Computed values

r2SCAN predicts that monoclinic Al<sub>2</sub>Ga<sub>2</sub>InAs<sub>5</sub> (Cm) has a lattice constant a of 13.48 Å, a lattice constant b of 4.069 Å, a lattice constant c of 9.976 Å, a density of 4.758 g/cm³, a mean distance to the nearest neighbour of 2.470 Å and a β of the conventional cell of 119.4 °.
EAM (force field) gives trigonal PdFe<sub>5</sub> (P-3m1) a lowest optical phonon at the zone centre (negative if imaginary) of 50.20 cm⁻¹.
PBEsol predicts that rhombohedral InScO<sub>3</sub> (R-3) (remark: without LO-TO splitting) has a highest zone-center phonon frequency of 604 cm-1.
r2SCAN predicts that orthorhombic ZrBi<sub>2</sub>PbO<sub>6</sub> (Pmm2) has a volume of 17.5 Å³/atom.
PBE gives Cu3Au-type Ni<sub>3</sub>Mn ((111) biaxial strain, ε<sub>∥</sub> = +1%, ε<sub>⊥</sub> = 0) (remark: doubtful: it includes the strain energy of another functional's geometry) an energy relative to the unstrained cell of -10.51 meV/atom.
HSE06 predicts that Li3NbO4 (Pnma) has a computed band gap of 6.78 eV.
LDA gives trigonal SnHfS<sub>4</sub> (P-3m1) (remark: doubtful: it includes the strain energy of another functional's geometry) a formation energy of -1.10 eV/atom.
GW (G₀W₀@PBE) predicts that cubic Mg<sub>3</sub>CTe (Pm-3m) (-2.4% isotropic strain within the (001) plane) has a computed smallest direct gap of 0.914 eV.
LDA gives orthorhombic NbTiGe<sub>2</sub> (Amm2) a density of states at the Fermi level of 0.526 states/eV per atom and a mean Fermi velocity of 5.123 10⁵ m/s.
PET-OMAD-S (machine-learned potential) gives trigonal VTiBa<sub>2</sub>S<sub>6</sub> (P-3m1) (+0.75% [11-20] uniaxial strain) an energy relative to the unstrained cell of 0.264 meV/atom and a uniaxial stress, positive in tension of 0.517 GPa.
BLYP predicts that Ru6PtNi (P-6m2) (remark: doubtful: it includes the strain energy of another functional's geometry) has a formation energy of 0.17 eV/atom.
PBE+D3(BJ) gives NbSeTe (P63mc) an energy relative to the P-6m2 order with 35% unlike pairs of -4.640 meV/atom.
PBE predicts that orthorhombic MgCd<sub>2</sub>S<sub>2</sub>Se (Imm2) (remark: doubtful: the cell isn't fully relaxed) has a hole mass (harmonic mean over directions) of 0.360 m_e.
PW91 gives Ti2Mo2CN (Cmmm) (remark: doubtful: it includes the strain energy of another functional's geometry) a formation energy of -0.69 eV/atom.
PBE predicts that trigonal Mg<sub>3</sub>SSe<sub>2</sub> (P3m1) has a mean electron effective mass of 0.21 m_e.
r2SCAN+rVV10 gives trigonal GeSSe (P3m1) a computed band gap of 0.33 eV.
r2SCAN gives tetragonal Co<sub>2</sub>ThGe<sub>2</sub> (P4/nmm) a formation energy of -0.53 eV/atom.
PBEsol predicts that ThCr2Si2-type Co<sub>2</sub>BaAs<sub>2</sub> has a density of states within about 0.2 eV of the Fermi level of 0.782 states/eV per atom, a spin polarisation near the Fermi level of 27.80 % and a largest spin moment on one atom of 0.460 μB.
LDA gives cubic Bi<sub>2</sub>Hg<sub>3</sub> (Pn-3m) (remark: doubtful) a density of states within about 0.2 eV of the Fermi level of 0.539 states/eV per atom.
HSE06 gives cubic SnRbCsI<sub>6</sub> (F-43m) (+0.75% [111] uniaxial strain) a computed smallest direct gap of 0.712 eV.
LDA gives CsGaCuAs2 (P-4m2) a computed band gap of 0.00 eV.
SevenNet-l3i5 (machine-learned potential) predicts that trigonal SnGe<sub>2</sub>S<sub>3</sub> (P3m1) (remark: doubtful: it relaxed to a cell whose proportions differ from the given one's by over 8%) has a volume of 23.5 Å³/atom.
PBEsol predicts that monoclinic ordered WGe<sub>0.8</sub>Si<sub>1.2</sub> (Cm) (+1% isotropic strain within the (001) plane) has a computed band gap of 0.00 eV.
CHGNet 0.3.0 (machine-learned potential) gives tetragonal ordered Zr<sub>0.5</sub>Ti<sub>0.5</sub>O<sub>2</sub> (I-4m2) (-1.5% [001] uniaxial strain) a volume of 13.2 Å³/atom.
PBE gives orthorhombic Ga<sub>3</sub>Sb<sub>2</sub>As (Imm2) a density of 5.243 g/cm³, a mean distance to the nearest neighbour of 2.563 Å, a lattice constant a of 4.292 Å, a lattice constant b of 12.86 Å, a lattice constant c of 6.055 Å and a mean distance from the Sb site to its 4 nearest neighbours of 2.679 Å.
PBE predicts that B3 aluminum antimonide (-1.5% isotropic strain within the (110) plane) (remark: doubtful) has a mean electron effective mass of 0.38 m_e. When unstrained AlSb (zincblende, F-43m) is measured, the electron mass is 0.39 m_e (X minimum).
B3LYP gives orthorhombic ordered Na<sub>0.5</sub>Li<sub>0.5</sub>C (Imm2) (+1% isotropic strain within the (010) plane) a computed band gap of 5.29 eV.
LDA predicts that monoclinic SnGe<sub>2</sub>O<sub>6</sub> (C2) ((010) biaxial strain, ε<sub>∥</sub> = +2%, ε<sub>⊥</sub> = 0) (remark: doubtful: it relaxed to a cell whose proportions differ from the given one's by over 8%) has a hole mass (harmonic mean over directions) of 3.443 m_e, an energy relative to the unstrained cell of 3.078 meV/atom and a mean in-plane stress, positive in tension of 1.836 GPa.
r2SCAN+D3(BJ) predicts that hexagonal gallium selenide (GaSe) (P-6m2) has a formation energy of -0.69 eV/atom. Experiment gives it a formation enthalpy of -159 kJ/mol (298 K).
LDA predicts that trigonal Al<sub>3</sub>GaIn<sub>2</sub>N<sub>6</sub> (P3m1) has a density of 6.638 g/cm³, a mean distance to the nearest neighbour of 2.096 Å, a lattice constant a of 3.002 Å, a lattice constant c of 14.88 Å and a mean distance from the In site to its 6 nearest neighbours of 2.255 Å.
PET-OMat-S (machine-learned potential) gives orthorhombic Al<sub>5</sub>Cu<sub>3</sub> (Pmm2) (-1.5% [001] uniaxial strain) a volume of 14.3 Å³/atom.
r2SCAN gives orthorhombic PtIrW<sub>2</sub> (Pmm2) ((100) biaxial strain, ε<sub>∥</sub> = -2.25%, ε<sub>⊥</sub> = 0) a density of states within about 0.2 eV of the Fermi level of 0.436 states/eV per atom, a mean Fermi velocity of 5.718 10⁵ m/s, an energy relative to the unstrained cell of 42.63 meV/atom and a mean in-plane stress, positive in tension of -21.21 GPa.